4H-CdI2 (P63mc), isolated sheet, number of layers: 3
functional: PBEsol+D3(BJ)
computed electronic band gap: 2.24 eV
experiment: CdI2 (P63mc): band gap = 3.2 eV (an indirect gap, at an unstated temperature, by optical absorption, on a single crystal)

Al3InSbAs3 (R3m)
functional: HSE06+D3(BJ)
computed electronic band gap: 1.22 eV

GaAl5N6 (P31m), (10-10) surface, 4.7 Å film
functional: DFT (PBE)
computed electronic band gap: 1.90 eV

Ge2Si (I-4m2)
functional: HSE03
computed electronic band gap: 0.97 eV